DFT results

monoclinic LaZnHfAs3 (P21/m, monoclinic) (+2.4% strain applied along the [001] axis) was studied in GGA-PBEsol, where its DOS near EF (about ±0.4 eV) equals 0.146 states/eV per atom, its energy relative to the unstrained structure equals 3.223 meV atom⁻¹ and its uniaxial stress (+ tensile, − compressive) equals 1.835 GPa.
Within rev-vdW-DF2, monoclinic In3S4 (C2/m, monoclinic) (at the lattice parameters of Bi3S4) is found to have a DOS near EF (about ±0.2 eV) of 0.201 states/eV per atom.
Within mBEEF, tetragonal Ta4OsFe3 (P4/mmm, tetragonal) (remark: doubtful: it includes the strain energy of another functional's geometry) is found to have a heat of formation of -0.23 eV atom⁻¹.
Within r2SCAN+D3(BJ), tetragonal SbOBr (P4/nmm, tetragonal) is found to have a calculated min. direct gap of 2.334 eV.
tetragonal TiNb2Si2 (P4/mbm, tetragonal) (-2.25% isotropic strain within the (001) plane) was studied in r²SCAN, where its volume equals 15.1 Å³/atom.
rhombohedral WCl6 (R-3, rhombohedral) (at 3 GPa) was studied in HSE06+D3, where its unit cell dimension a equals 5.863 Å, its unit-cell parameter c equals 16.12 Å, its crystal density equals 4.115 g/cm³, its average nearest-neighbor distance ⟨dNN⟩ equals 2.269 Å, its minimum first-shell distance around Cl equals 2.269 Å and its distance from Cl to its farthest first-shell neighbor equals 2.269 Å. In experiments on WCl6 (rhombohedral, R-3) at ambient pressure, the density is 3.52 g/cm³ (298 K). In experiments on WCl6 (α, R-3) at ambient pressure, a = 6.1, c = 16.71 Å.
orthorhombic CuCd2GaTe4 (Pmn21, orthorhombic) was studied in mBJ, where its hole eff. mass (directional harmonic avg.) equals 0.364 m_e.
tetragonal ZrNi2As2 (I4/mmm, tetragonal) was studied in LDA, where its DOS near EF (about ±0.2 eV) equals 0.501 states/eV per atom.
Within r2SCAN+rVV10, C10H10Cl2HgN6O2 (P-1) (at 3 GPa) is found to have a conduction-band effective mass of 4.85 m_e.
cubic K3MoTe4 (I-43m, cubic) was studied in MACE-MPA-0 (machine-learned potential), where its lowest optical phonon frequency at Γ (imaginary shown as negative) equals 44.58 cm^-1.
orthorhombic NiAu2 (Cmmm, orthorhombic) (Cmmm site ordering) was studied in MACE-MPA-0 (machine-learned potential), where its Voigt–Reuss–Hill shear modulus equals 35.52 GPa, its isotropic Young's modulus in the Voigt–Reuss–Hill (VRH) scheme equals 98.42 GPa, its largest normal-mode wavenumber at the simulation cell's Brillouin-zone center equals 164.4 cm^-1, its relative energy E_rel (reference: I4/mmm ordering) equals 44.44 meV atom⁻¹, its polycrystalline Poisson's ratio ν (Hill average) equals 0.386 and its polycrystalline longitudinal sound velocity equals 3.463 km s⁻¹.
Within HSE06, tetragonal WRu2Zn (P4/mmm, tetragonal) is found to have a volume of 14.1 Å³/atom.
inverse Heusler Fe2CoGe was studied in GGA-PBEsol, where its net magnetic moment μ equals 1.26 μ_B/atom. Experiment gives it a saturation moment per atom of 1.25 μB (polycrystal, 5 K, SQUID magnetometry at 5 T).
tetragonal ordered Hf0.5Zr0.5B (P4/mmm, tetragonal) (at the lattice parameters of HfZrC2) was studied in PET-MAD-S 1.6 (machine-learned potential), where its lowest optical phonon frequency at Γ (imaginary shown as negative) equals 158.6 cm^-1.
Within HISS, monoclinic Nb2CrMn3Co6 (C2/m, monoclinic) is found to have a calculated band gap of 0.00 eV.
Within GGA-PBEsol, orthorhombic Pd3Au3In2 (Pmmm, orthorhombic) (remark: doubtful: the k-mesh, or the interpolation on it, may be too coarse) is found to have a DOS near EF (about ±0.2 eV) of 0.372 states/eV per atom.
Within HSE06, cubic Na2O (Fd-3m, cubic) (+2% isotropic strain within the (111) plane) is found to have a calculated band gap of 2.27 eV.
tetragonal ZrPt2Ni (I4/mmm, tetragonal) was studied in HISS, where its bulk modulus equals 231 GPa.
orthorhombic Sc2TiN3 (Cmmm, orthorhombic) was studied in TM, where its DOS near EF (about ±0.4 eV) equals 0.218 states/eV per atom.
Within CHGNet 0.3.0+D3(BJ) (machine-learned potential), hexagonal CHF3 (P63, hexagonal) (at 8 GPa) is found to have a volume of 8.3 Å³/atom.
Within GGA-PBEsol, trigonal Na2PtC6N6 (P-31m, trigonal) (+1.5% isotropic strain within the (0001) plane) is found to have a conduction-band effective mass of 2.79 m_e.
trigonal CdAl2SnO6 (P-3m1, trigonal) (+2% biaxial (0001) strain at constant perpendicular cell length) was studied in MACE-MPA-0+D3(BJ) (machine-learned potential), where its energy relative to the unstrained structure equals 10.10 meV atom⁻¹ and its mean in-plane normal stress in the tension-positive convention equals 6.605 GPa.
trigonal In4Ga2N3As3 (P3m1, trigonal) was studied in HSE06, where its calculated band gap equals 0.00 eV.
Within r²SCAN, K2LiGaF6 (Fm-3m) (at 2.5 GPa) is found to have a conduction-band effective mass of 0.71 m_e.